Formula & Space group & Case & lab value & Theory & Result \\
\hline
Mg6Rh2Pd & P-3m1 & (0001) surface, 16.9 Å film & - & WC & work function Φ 2.7 eV \\
NbW2Mo5 & I4/mmm & - & - & r²SCAN+D3(BJ) & DOS near EF (about ±0.4 eV) 0.463 states/eV per atom \\
(100)-oriented orthorhombic CoGe surface & Pnma & 13.4-Å-thick slab & bulk CoGe (P213): band gap = 0 eV (metallic, no gap) & PBEsol+DMFT & theoretical band gap 0.0 eV \\
NaCuZr2F11 & P-1 & neutral Zr interstitial, 30-atom cell & - & HSE & theoretical largest gap near EF 2.834 eV; theoretical HOMO-LUMO gap 2.834 eV; total spin magnetic moment of the cell 0.000 μ_B; largest atomic spin magnetic moment 0.000 μ_B \\